DFT results

ZnMn3O7 [R-3], neutral O vacancy (next to 3 Mn), 44-atom cell by PBEsol (remark: not the ground state) => calculated E_gap (HOMO-LUMO) 0.308 eV
arsenopyrite-type AsFeTe by N12-SX => calculated electronic band gap 1.48 eV
Ag₂MgSe₄Sn [I4̄2m, tetragonal], As dopant on a Se site, 5% As by HISS => net μ_spin per cell 1 Bohr magnetons, maximum spin magnetic moment on a single atom 0.396 Bohr magnetons
Ca2PbSnO6 [P21/c], (010) surface, 11.6 Å film by HSEsol => electron affinity χ 4.94 eV
Ir₃Ru₂Zn [P4/mmm, tetragonal] by PBEsol+DMFT => largest screened d-shell local moment in the paramagnetic phase 0.102 Bohr magnetons, instantaneous d-shell moment (maximum over sites) 1.576 Bohr magnetons, quasiparticle mass enhancement factor m*/m_b 1.092
As₂AuTi₆ [P6̄2m, hexagonal], (101̄0) facet, 18.2 Å film by SOGGA (remark: doubtful: it includes the strain energy of another functional's geometry) => specific surface energy 2.16 J/m²
orthorhombic CdP₂, Fe dopant on a Cd site, 1 in 8 by LDA (remark: doubtful: it includes the strain energy of another functional's geometry) => substitutional energy 1.62 eV
Sn₄Ti₆Zr [R3̄m, rhombohedral], neutral vacancy on the Sn sublattice (10-fold site), 33-atom cell, from the pure elements by PBEsol => defect formation energy 3.60 eV
Ba₂O₆ScTa [P4/mmm, tetragonal], neutral native O interstitial, 40-atom cell by HSE06 => calculated largest spacing between adjacent energy levels near the Fermi level 4.321 eV, calculated E_gap (HOMO-LUMO) 4.321 eV; vs experimental value: undoped Ba2O6ScTa (Fm-3m): band gap = 4.66 eV (powder, diffuse reflectance)
NiAs-type PdTe, Bi dopant on a Pd site, 6.25% Bi by HSE06 => density of states within about 0.4 eV of the Fermi energy 0.436 states/eV per atom
F₆KU [R3̄, rhombohedral], (112̄0) facet, 11.5 Å film by LDA+U => electron affinity χ 5.44 eV
Fe₅NiPdPt₃ [P4mm, tetragonal] by SevenNet-l3i5 (machine-learned potential) => VRH shear modulus G 38.87 GPa, E_VRH 108.8 GPa, elastic constant C11 234.2 GPa, elastic constant C12 109.8 GPa, elastic constant C13 171.8 GPa, elastic constant C33 316.2 GPa
CoSn₈ [P6̄2m, hexagonal], (101̄0) facet, 13.9 Å film by r2SCAN => specific surface energy 0.26 J/m²
GeRhZr₄ [I422, tetragonal], Sb dopant on a Ge site, 1 in 4 by r²SCAN+SOC => density of states within about 0.4 eV of the Fermi energy 0.952 states/eV per atom
Fe₃IrSi₄Sr₄ [P4̄m2, tetragonal], neutral vacancy on the Fe sublattice (site 1 of 3), 24-atom cell by HSE03 => density of states within about 0.4 eV of the Fermi energy 0.571 states/eV per atom
MgS₂Se₄Zn₅ [Cm, monoclinic], neutral vacancy on the Zn sublattice (site 1 of 5), 24-atom cell by vdW-DF2 (remark: doubtful: the moment doesn't fit the electron count, so bands are partly filled on this k-mesh) => net μ_spin per cell 0.772 Bohr magnetons, maximum spin magnetic moment on a single atom 0.156 Bohr magnetons